DFT results

[GW (G₀W₀@PBE)] InScAlN3 (P3m1): theoretical minimum direct band gap = 3.243 eV
[PBE0] ordered TlInI0.5Cl0.5Br (P4mm): theoretical minimum direct band gap = 2.816 eV
[PBEsol] BiNaS2 (P-6m2), in the InBiS2 lattice: theoretical minimum direct band gap = 1.258 eV; vs experiment: BiNaS2 (alloy, Fm-3m): band gap = 1.4 eV (nanostructure, optical absorption)
[PBE0@PBE] RbBrF6 (R-3), in the CsBrF6 lattice: theoretical minimum direct band gap = 6.139 eV
[HSE06] Ti2ScKO6 (I-42m): theoretical minimum direct band gap = 3.499 eV
[PBE] SrAs2O6 (P-31m): theoretical minimum direct band gap = 3.518 eV
[B3LYP] zinc-blende CuCl (F-43m): theoretical minimum direct band gap = 2.346 eV; vs experiment: band gap = 3.43 eV (zincblende, direct, Gamma6-Gamma7)
[PBE+U] layered Li2MnO3 (C2/m), -1.6% uniaxial strain along [010]: theoretical minimum direct band gap = 2.898 eV; vs experiment: unstrained Li2MnO3 (C2/m): band gap = 2.17 eV (powder, diffuse reflectance)
[PBEsol] beta-Si3N4 (P63/m), -2.4% (10-10) biaxial strain: theoretical minimum direct band gap = 4.706 eV; vs experiment: unstrained Si3N4 (c (cubic), Fd-3m): band gap = 4.8 eV
[HSE06@PBE] wurtzite AlP, pressurized to 3 GPa: theoretical minimum direct band gap = 3.346 eV; vs experiment: AlP (F-43m) at ambient pressure: smallest direct gap = 3.62 eV (experimental value from Madelung's handbook)
[PBEsol] zinc-blende CdSe (F-43m): theoretical minimum direct band gap = 0.482 eV; vs experiment: band gap = 1.7 eV (sphalerite, 300 K, direct)
[HSE06@PBE] CdZnS2 (P3m1), +1.5% uniaxial strain along [1-100]: theoretical minimum direct band gap = 2.233 eV
[HSE06] ordered PdTe0.5Se0.5S (Pc), +3.6% strain along [001], no Poisson relaxation: theoretical minimum direct band gap = 1.825 eV
[PBE] ordered GaP0.75As0.25 (P-4m2): theoretical minimum direct band gap = 1.167 eV
[GW (G₀W₀@PBE)] rutile GeO2 (P42/mnm), -3% (001) biaxial strain: theoretical minimum direct band gap = 3.510 eV; vs experiment: unstrained GeO2 (rutile, P42/mnm): band gap = 4.68 eV (10 K, optical absorption)
[GW (G₀W₀@LDA)] AgCuO (Cmme), +3.6% uniaxial strain along [001] (remark: doubtful: the step to a band edge, which was taken from another method's bands, may not hold here): theoretical minimum direct band gap = 0.943 eV
[PBE0@PBE] rock-salt RbBr (Fm-3m): theoretical minimum direct band gap = 6.067 eV; vs experiment: band gap = 7.7 eV (single crystal)
[HSE03] rutile (TiO2): theoretical minimum direct band gap = 3.104 eV; vs experiment: smallest direct gap = 3.2 eV (rutile)
[r2SCAN] HfMg2GeO6 (R3): theoretical minimum direct band gap = 5.012 eV
[r2SCAN] Cd3SSe2 (I-4m2): theoretical minimum direct band gap = 1.146 eV
[PBE] ordered Sc0.8Al0.2N (C2/m): theoretical minimum direct band gap = 1.313 eV
[PBE] ZnS (P3m1), -3.6% (0001) biaxial strain: theoretical minimum direct band gap = 2.036 eV; vs experiment: unstrained ZnS (sphalerite, F-43m): band gap = 3.6 eV
[HSE06@PBE] SnC2O6 (C222): theoretical minimum direct band gap = 4.274 eV
[HSE06@PBE] ZrSiO4 (Cmmm): theoretical minimum direct band gap = 3.399 eV